Computed values

ZnTi3N2 in P-3m1 / r²SCAN / volume 11.8 Å³ per atom
zinc-blende AlAs in F-43m / r²SCAN+rVV10 / volume 22.7 Å³ per atom [observed: volume = 22.67 Å³/atom (diffraction)]
SrHg₂BeS₄ in I4̄2m / r²SCAN / volume 22.1 Å³ per atom
epsilon-TiH2 in I4/mmm / r²SCAN / volume 7.1 Å³ per atom [observed: volume = 7.25 Å³/atom (diffraction)]
Cd₂PI in I4̄2d / r²SCAN+rVV10 / volume 31.6 Å³ per atom
Sc5Pt4Si6 in Immm / r²SCAN / volume 16.6 Å³ per atom
Ba3TcN3 in P63/m / r²SCAN+rVV10 / volume 23.2 Å³ per atom
Ba2AcN2I in Pc, no spin / r²SCAN+rVV10 / volume 27.4 Å³ per atom
CdI2-type HfSe₂ / r²SCAN+D4 / volume 25.7 Å³ per atom
Na₂O₂ in Pa3̄ / r²SCAN+rVV10 / volume 13.2 Å³ per atom [observed: Na2O2 (P-62m): volume = 12.48 Å³/atom (diffraction)]
KLiGa₂Sb₂ in P3m1 / r²SCAN+rVV10 / volume 26.6 Å³ per atom
CaAg₂HgCl₆ in R3̄ / r²SCAN+rVV10 / volume 24.9 Å³ per atom
Ba₃AsBr₃ in Pm3̄m / r²SCAN+rVV10 / volume 40.6 Å³ per atom
Ca2TiO4 in Pnma / r²SCAN / volume 14.8 Å³ per atom
Sr₃Hg in Cmcm / r²SCAN / volume 44.6 Å³ per atom
ThSe₂ in P6̄2m / rev-vdW-DF2 / volume 25.2 Å³ per atom [observed: ThSe2 (Pnma): volume = 25.41 Å³/atom (diffraction)]
Sn₂I₃Br in R3̄m / r²SCAN+rVV10 / volume 39.5 Å³ per atom
LiBrO₃·H₂O in P1 / vdW-DF3-opt2 / volume 11.2 Å³ per atom
Pt₃CdIn₅ in P3m1 / r²SCAN / volume 21.9 Å³ per atom
Y3Th2CoC2 in Pmmm / r²SCAN / volume 22.7 Å³ per atom
CaNb₂O₄ in Pbcm / r²SCAN / volume 12.6 Å³ per atom [observed: volume = 12.55 Å³/atom (diffraction)]
WRe4N in P3m1 / r²SCAN / volume 13.3 Å³ per atom
YZr₂TaO₈ in I4̄2m / r²SCAN / volume 11.8 Å³ per atom
HfTiCl₄ in Pmn2₁ / r²SCAN+D4 / volume 21.2 Å³ per atom